Sc3InHf2S10 (I41/amd) by r2SCAN+rVV10 -> cell volume per atom 22.8 A^3/atom
Zn5La4P (#10) by r2SCAN meta-GGA -> cell volume per atom 24.6 A^3/atom
WVB (#62) by r2SCAN meta-GGA -> cell volume per atom 11.2 A^3/atom
Fe2MnTi3N (#216) by r2SCAN meta-GGA -> cell volume per atom 12.5 A^3/atom
SnAlFe2 (#225) by r2SCAN meta-GGA -> cell volume per atom 14.1 A^3/atom
Sn2Ir11RhSc2B2 (#99) by r2SCAN meta-GGA -> cell volume per atom 14.4 A^3/atom
AlRu4Si3 (#139) by r2SCAN meta-GGA -> cell volume per atom 12.5 A^3/atom
UNi2 (P63/mmc) by r2SCAN meta-GGA -> cell volume per atom 14.3 A^3/atom [lab value: volume = 14.69 Å³/atom (diffraction)]
CaGeO3 (#15) by r2SCAN meta-GGA -> cell volume per atom 13.4 A^3/atom [lab value: CaGeO3 (Pnma): volume = 10.32 Å³/atom (diffraction)]
PtMn2SrTe6 (#164) by r2SCAN meta-GGA -> cell volume per atom 31.7 A^3/atom
SnAg6Co (#143) by r2SCAN meta-GGA -> cell volume per atom 17.2 A^3/atom
Mg3Sb2 (#137) by r2SCANh -> cell volume per atom 29.3 A^3/atom [lab value: Mg3Sb2 (P-3m1): volume = 26.18 Å³/atom (diffraction)]
SnGa2Fe (#56) by r2SCAN meta-GGA -> cell volume per atom 17.1 A^3/atom
Nb2MgO6 (#19), nonmagnetic calculation by r2SCAN meta-GGA -> cell volume per atom 11.1 A^3/atom [lab value: Nb2MgO6 (Pbcn): volume = 11.31 Å³/atom (diffraction)]
MgHg7Te8 (F-43m) by r2SCAN+rVV10 -> cell volume per atom 34.6 A^3/atom
PtMn2Te (#139) by r2SCAN+rVV10 -> cell volume per atom 20.4 A^3/atom
Ga2Ag3P3 (#36) by r2SCAN+rVV10 -> cell volume per atom 18.4 A^3/atom
SnIn2O4 (#90) by r2SCAN+rVV10 -> cell volume per atom 14.9 A^3/atom
SnSrGe (#164) by r2SCAN+rVV10 -> cell volume per atom 28.8 A^3/atom
LaAu3C3 (P-3m1) by r2SCAN meta-GGA -> cell volume per atom 17.4 A^3/atom
Y5B (#166) by r2SCAN meta-GGA -> cell volume per atom 27.7 A^3/atom
InCu3O3 (#13) by r2SCAN meta-GGA -> cell volume per atom 12.7 A^3/atom
NbHfMgLiO6 (#146) by r2SCAN meta-GGA -> cell volume per atom 11.3 A^3/atom
Si3S7 (#2) by r2SCAN+rVV10 -> cell volume per atom 24.5 A^3/atom
GeW2S6 (#164) by r2SCAN+rVV10 -> cell volume per atom 18.6 A^3/atom
MgLiH3 (#161) by r2SCAN meta-GGA -> cell volume per atom 9.4 A^3/atom
BeY2Si2 (#63) by r2SCAN meta-GGA -> cell volume per atom 19.2 A^3/atom
In2AgY2 (#26) by r2SCAN meta-GGA -> cell volume per atom 25.3 A^3/atom
BC3N (#160) by r2SCAN meta-GGA -> cell volume per atom 9.2 A^3/atom
SiAs2Se5 (#194) by r2SCAN+rVV10 -> cell volume per atom 24.2 A^3/atom
Sr8Ni4O15 (Pmmm) by r2SCAN meta-GGA -> cell volume per atom 13.1 A^3/atom
SnAl2As2 (#109) by r2SCAN+rVV10 -> cell volume per atom 25.3 A^3/atom